1. V2Ag3Au5 (Amm2, No. 38): BEEF-vdW computed energy gap 0.00 eV
2. Li2AgPSe4 (I-42m, No. 121): SevenNet-0 (machine-learned potential) c44 7.55 GPa, maximum zone-centre vibrational frequency of the computational cell 335.8 cm⁻¹, Poisson's ratio ν_H in the Hill approximation 0.382, longitudinal sound speed in the polycrystalline material 2.954 km/s, transverse elastic wave velocity in the polycrystal 1.290 km/s, Θ_D (elastic) 149.8 K
3. TiHg (Pmma, No. 51): PBEsol (remark: without LO-TO splitting) ω_max(Γ) 229 cm⁻¹
4. TiTaSi4 (F222, No. 22): r²SCAN+SOC cell volume per atom 14.2 Å3/atom
5. K2CdGeS4 (I-4, No. 82), constrained to the K2CdGeSe4 lattice: PBEsol computed energy gap 1.93 eV
6. ZrVPb (I4/mmm, No. 139), constrained to the ZrVSb lattice: r²SCAN+SOC electronic DOS in a window of about ±0.2 eV centered on the Fermi energy 0.616 states/eV per atom
7. Ga5NPAs3 (Cm): PET-OMat-S (machine-learned potential) B_0 72 GPa
8. stannite-type Cu2ZnGeSe4: PBEsol (remark: without LO-TO splitting) ω_max(Γ) 260 cm⁻¹
9. Sc2CF2 (R-3m, No. 166): r²SCAN+D3(BJ) cell volume per atom 13.0 Å3/atom
10. HfZrC (Pmn21): r2SCAN electronic DOS in a window of about ±0.2 eV centered on the Fermi energy 0.584 states/eV per atom, intraband plasma frequency ω_p (isotropic average) 3.976 eV, orientation-averaged ρλ product 13.77 10⁻¹⁶ Ω m²
11. Hf2TaCN (R3m, No. 160): HSE06 electronic DOS in a window of about ±0.2 eV centered on the Fermi energy 0.165 states/eV per atom
12. PdZr2 (I4/mcm, No. 140): HSE06 formation energy per atom -0.52 eV atom⁻¹
13. Sc4Pt4BiSb3 (P-43m, No. 215): PBEsol longitudinal sound speed in the polycrystalline material 4.438 km/s, transverse elastic wave velocity in the polycrystal 2.369 km/s, Θ_D (elastic) 284.3 K
14. GeO2 (I-42d, No. 122): PBEsol cell volume per atom 16.1 Å3/atom; vs experimental value: GeO2 (P42/mnm): volume 9.26 Å³/atom (diffraction)
15. InTiF5 (Imm2, No. 44): HSE06 computed energy gap 2.37 eV
16. Y2AgSi (Fm-3m, No. 225): r2SCAN c44 42.11 GPa, Poisson's ratio ν_H in the Hill approximation 0.313, longitudinal sound speed in the polycrystalline material 4.633 km/s, transverse elastic wave velocity in the polycrystal 2.417 km/s, Θ_D (elastic) 284.6 K